Simulation summary

TeSbI in P2_1/m / r2SCAN+D4+SOC / volume 37.7 Å³/atom; vs expt.: TeSbI (C2/m): volume 34.63 Å³/atom (diffraction)
Co2Pt8ZnCd in I4/mmm / PBEsol / volume 14.4 Å³/atom
TaVMoRu in P4mm, +0.5% biaxial strain in the (100) plane / r2SCAN-L / volume 15.3 Å³/atom
BaAgO2 in P4/mmm / MACE-MPA-0 (machine-learned potential) / volume 17.6 Å³/atom
Hf2Co3Al in Cmmm / PET-OMat-S (machine-learned potential) / volume 14.5 Å³/atom
Nb3Ru in Immm / LDA / volume 16.3 Å³/atom
K3BrCl2F6 in C2/m / r2SCAN / volume 23.2 Å³/atom
Cs2O (cesium oxide) in Fm-3m / PET-OMAD-S (machine-learned potential) / volume 29.0 Å³/atom; vs expt.: Cs2O (R-3m): volume 33.10 Å³/atom (diffraction)
CaCdCu4O6 in Pmm2, +3% biaxial strain in the (100) plane / PBEsol / volume 12.4 Å³/atom
Ba2SrO3 in Cmcm / rigid-ion Morse (force field) / volume 19.6 Å³/atom
LiO (lithium peroxide) in C2/m, -3.6% uniaxial strain along [010] / PBEsol / volume 8.7 Å³/atom; vs expt.: unstrained LiO (P63/mmc): volume 8.47 Å³/atom (diffraction)
Lu4N3 in I4/mmm / HSE06 / volume 15.5 Å³/atom
CoNiMn2 in P4/mmm / HSE06 / volume 12.5 Å³/atom
magnesium aluminate spinel, +2.4% uniaxial strain along [111] / PBEsol / volume 9.7 Å³/atom; vs expt.: unstrained MgAl2O4 (Fd-3m): volume 9.45 Å³/atom (diffraction)
rhombohedral potassium niobate in R3m / AM05 / volume 13.2 Å³/atom; vs expt.: KNbO3 (P4mm): volume 12.98 Å³/atom (diffraction)
Sn4SiGe3 in Cm / PET-MAD-S 1.6 (machine-learned potential) / volume 28.6 Å³/atom